{"compound": "rhenium(III) chloride", "space_group": "R-3m", "method": "r2SCAN+rVV10", "length of lattice vector a [angstrom]": 10.21, "unit-cell edge length c [angstrom]": 20.30, "measured": "a = 10.27, c = 20.37 Å"}
{"compound": "Cs2AgAuCl6", "space_group": "I4/mmm", "system": "F substituting for Cl (next to 1 Ag), 1 in 24", "method": "DFT (r2SCAN)", "length of lattice vector a [angstrom]": 7.307, "unit-cell edge length c [angstrom]": 11.08, "mean separation between the doped site and its nearest neighbour (NN) [angstrom]": 2.090, "ΔV/V (per-atom volumes) [%]": -1.255}
{"compound": "ScRh2Pt", "space_group": "P4/mmm", "system": "substitutional Ag impurity at the Rh site, Ag doping level: 6.25%", "method": "DFT (r2SCAN)", "length of lattice vector a [angstrom]": 3.948, "unit-cell edge length c [angstrom]": 3.900, "average nearest-neighbor distance at the 12-coordinate dopant site [angstrom]": 2.816, "ΔV/V (per-atom volumes) [%]": 0.746}
{"compound": "MnPd10", "space_group": "C2/m", "method": "DFT (r2SCAN)", "length of lattice vector a [angstrom]": 14.10, "unit cell dimension b [angstrom]": 3.902, "unit-cell edge length c [angstrom]": 6.188, "crystallographic density D_x [g cm⁻³]": 11.32, "average nearest-neighbour interatomic distance [angstrom]": 2.739, "angle β between the conventional lattice vectors a and c [deg]": 105.2}
{"compound": "AuAg4In", "space_group": "P3m1", "method": "DFT (r2SCAN)", "length of lattice vector a [angstrom]": 2.993, "unit-cell edge length c [angstrom]": 14.18, "crystallographic density D_x [g cm⁻³]": 11.22, "average nearest-neighbour interatomic distance [angstrom]": 2.903, "min. internuclear distance [angstrom]": 2.879}
{"compound": "β-calcium tetraborate", "system": "substitutional Cd impurity at the B site (site 2 of 2), 1 out of 16", "method": "hybrid DFT (HSE06)", "length of lattice vector a [angstrom]": 10.92, "unit cell dimension b [angstrom]": 4.437, "unit-cell edge length c [angstrom]": 4.269, "average nearest-neighbor distance at the 4-coordinate dopant site [angstrom]": 2.145, "ΔV/V (per-atom volumes) [%]": 6.633}
{"compound": "NbPd12Sn3", "space_group": "P4/mmm", "method": "DFT (r2SCAN)", "length of lattice vector a [angstrom]": 3.984, "unit-cell edge length c [angstrom]": 15.96}
{"compound": "hexagonal molybdenum disilicide", "system": "substitutional Nb impurity at the Si site, 1 out of 18", "method": "DFT (r2SCAN)", "length of lattice vector a [angstrom]": 4.624, "unit-cell edge length c [angstrom]": 6.626, "average nearest-neighbor distance at the 10-coordinate dopant site [angstrom]": 2.684, "ΔV/V (per-atom volumes) [%]": 2.526}
{"compound": "ordered CaPtIn1.5Ga0.5", "space_group": "Cm", "method": "DFT (r2SCAN)", "length of lattice vector a [angstrom]": 10.43, "unit cell dimension b [angstrom]": 4.399, "unit-cell edge length c [angstrom]": 7.589}
{"compound": "tetracalcium trialuminate", "space_group": "I-43m", "system": "substitutional Sb impurity at the Ca site, 1 out of 8", "method": "DFT (r2SCAN)", "length of lattice vector a [angstrom]": 8.800, "average nearest-neighbor distance at the 4-coordinate dopant site [angstrom]": 2.360, "ΔV/V (per-atom volumes) [%]": 0.171}
{"compound": "IrPd2Ge4", "space_group": "P-1", "method": "DFT (r2SCAN)", "length of lattice vector a [angstrom]": 3.312, "unit cell dimension b [angstrom]": 6.355, "unit-cell edge length c [angstrom]": 6.379, "crystallographic density D_x [g cm⁻³]": 9.864, "average nearest-neighbour interatomic distance [angstrom]": 2.505, "mean nearest-neighbour (NN) distance of iridium for a coordination number of 6 [angstrom]": 2.499}
{"compound": "Sr2ZnTeO6", "space_group": "C2/m", "system": "substitutional Sb impurity at the Zn site, 1 out of 4", "method": "DFT (r2SCAN)", "length of lattice vector a [angstrom]": 9.904, "unit cell dimension b [angstrom]": 5.681, "unit-cell edge length c [angstrom]": 5.733, "average nearest-neighbor distance at the 6-coordinate dopant site [angstrom]": 2.167, "ΔV/V (per-atom volumes) [%]": 5.040}
{"compound": "MgMnPd6", "space_group": "I4mm", "method": "DFT (PBEsol)", "length of lattice vector a [angstrom]": 3.886, "unit-cell edge length c [angstrom]": 15.49, "crystallographic density D_x [g cm⁻³]": 10.20, "average nearest-neighbour interatomic distance [angstrom]": 2.718, "min. internuclear distance [angstrom]": 2.702}
{"compound": "In5Te2Se2S", "space_group": "R3m", "system": "Cl substituting for S, 1 in 4", "method": "DFT (r2SCAN)", "length of lattice vector a [angstrom]": 4.226, "unit-cell edge length c [angstrom]": 53.42, "average nearest-neighbor distance at the 6-coordinate dopant site [angstrom]": 3.048, "ΔV/V (per-atom volumes) [%]": 2.436}
{"compound": "TiPd9Al2", "space_group": "P4/mmm", "method": "DFT (r2SCAN)", "length of lattice vector a [angstrom]": 3.891, "unit-cell edge length c [angstrom]": 11.57}
{"compound": "Co2Pt2Ni3", "space_group": "R3m", "method": "DFT (PBEsol)", "length of lattice vector a [angstrom]": 2.601, "unit-cell edge length c [angstrom]": 43.27}
{"compound": "BaPt2Cd4", "space_group": "P42/mnm", "system": "substitutional Ag impurity at the Cd site, 1 out of 16", "method": "DFT (r2SCAN)", "length of lattice vector a [angstrom]": 8.444, "unit-cell edge length c [angstrom]": 4.434, "average nearest-neighbor distance at the 9-coordinate dopant site [angstrom]": 2.954, "ΔV/V (per-atom volumes) [%]": -0.396}
{"compound": "LaPdGeN", "space_group": "P4/nmm", "method": "DFT (PBEsol)", "length of lattice vector a [angstrom]": 3.929, "unit-cell edge length c [angstrom]": 8.862, "crystallographic density D_x [g cm⁻³]": 8.060, "average nearest-neighbour interatomic distance [angstrom]": 2.147, "mean nearest-neighbour (NN) distance of palladium for a coordination number of 8 [angstrom]": 2.622}
{"compound": "Pb6CdTe7", "space_group": "I4/mmm", "system": "substitutional Ag impurity at the Pb site (site 2 of 3), 1 out of 12", "method": "DFT (r2SCAN)", "length of lattice vector a [angstrom]": 4.542, "unit-cell edge length c [angstrom]": 45.02, "average nearest-neighbor distance at the 6-coordinate dopant site [angstrom]": 3.188, "ΔV/V (per-atom volumes) [%]": -2.171}
{"compound": "BeCdSe2", "space_group": "Pmn21", "method": "hybrid DFT (HSE06)", "length of lattice vector a [angstrom]": 3.920, "unit cell dimension b [angstrom]": 8.085, "unit-cell edge length c [angstrom]": 5.613, "crystallographic density D_x [g cm⁻³]": 5.215, "average nearest-neighbour interatomic distance [angstrom]": 2.324, "min. internuclear distance [angstrom]": 2.214}
{"compound": "Fe6CoPt", "space_group": "Pmmm", "system": "substitutional Au impurity at the Pt site, 1 out of 4", "method": "DFT (PBEsol)", "length of lattice vector a [angstrom]": 2.907, "unit cell dimension b [angstrom]": 4.060, "unit-cell edge length c [angstrom]": 8.047, "average nearest-neighbor distance at the 14-coordinate dopant site [angstrom]": 2.694, "ΔV/V (per-atom volumes) [%]": 0.414}
{"compound": "La4SbTe7", "space_group": "P-4m2", "method": "DFT (r2SCAN)", "length of lattice vector a [angstrom]": 4.526, "unit-cell edge length c [angstrom]": 18.83}
{"compound": "Cu3Sn", "space_group": "P63/mmc", "method": "DFT (r2SCAN)", "length of lattice vector a [angstrom]": 5.520, "unit-cell edge length c [angstrom]": 4.259}
{"compound": "CoPtNi2", "space_group": "I-4m2", "method": "DFT (r2SCAN)", "length of lattice vector a [angstrom]": 3.635, "unit-cell edge length c [angstrom]": 7.241}
{"compound": "Sr3Au4Al2", "space_group": "C2/m", "system": "substitutional Pt impurity at the Au site (3-fold site), 1 out of 12", "method": "DFT (r2SCAN)", "length of lattice vector a [angstrom]": 11.77, "unit cell dimension b [angstrom]": 4.526, "unit-cell edge length c [angstrom]": 9.057, "average nearest-neighbor distance at the 3-coordinate dopant site [angstrom]": 2.493, "ΔV/V (per-atom volumes) [%]": -0.714}
{"compound": "PbSn3S4", "space_group": "Pm", "method": "r2SCAN+rVV10", "length of lattice vector a [angstrom]": 6.233, "unit cell dimension b [angstrom]": 4.063, "unit-cell edge length c [angstrom]": 8.325}
{"compound": "TiNi4Cu3", "space_group": "Fmmm", "system": "substitutional Ta impurity at the Ti site, 1 out of 4", "method": "DFT (r2SCAN)", "length of lattice vector a [angstrom]": 5.181, "unit cell dimension b [angstrom]": 5.184, "unit-cell edge length c [angstrom]": 13.60, "average nearest-neighbor distance at the 12-coordinate dopant site [angstrom]": 2.551, "ΔV/V (per-atom volumes) [%]": 0.760}
{"compound": "SrSi6", "space_group": "Cmcm", "system": "Ni substituting for Si (site 2 of 3), 1 in 36", "method": "DFT (r2SCAN)", "length of lattice vector a [angstrom]": 4.300, "unit cell dimension b [angstrom]": 10.50, "unit-cell edge length c [angstrom]": 11.97, "average nearest-neighbor distance at the 4-coordinate dopant site [angstrom]": 2.225, "ΔV/V (per-atom volumes) [%]": 0.051}
{"compound": "IrWO5", "space_group": "Amm2", "system": "N substituting for O (next to 2 W), 5% N", "method": "DFT (r2SCAN)", "length of lattice vector a [angstrom]": 3.761, "unit cell dimension b [angstrom]": 3.911, "unit-cell edge length c [angstrom]": 12.39, "average nearest-neighbor distance at the 2-coordinate dopant site [angstrom]": 1.827, "ΔV/V (per-atom volumes) [%]": 0.159}
{"compound": "Zr5Ge3N", "space_group": "P63/mcm", "system": "substitutional Hf impurity at the Zr site (8-fold site), Hf doping level: 3.33%", "method": "DFT (r2SCAN)", "length of lattice vector a [angstrom]": 7.992, "unit-cell edge length c [angstrom]": 5.659, "average nearest-neighbor distance at the 8-coordinate dopant site [angstrom]": 2.808, "ΔV/V (per-atom volumes) [%]": -0.115}
{"compound": "Ni2AuSn4", "space_group": "R-3m", "method": "DFT (r2SCAN)", "length of lattice vector a [angstrom]": 4.241, "unit-cell edge length c [angstrom]": 26.61, "measured": "a = 4.226 Å (diffraction)"}
{"compound": "C15 TiCr2", "system": "substitutional Ag impurity at the Ti site, Ag doping level: 12.5%", "method": "DFT (r2SCAN)", "length of lattice vector a [angstrom]": 6.810, "average nearest-neighbor distance at the 16-coordinate dopant site [angstrom]": 2.874, "ΔV/V (per-atom volumes) [%]": 0.102}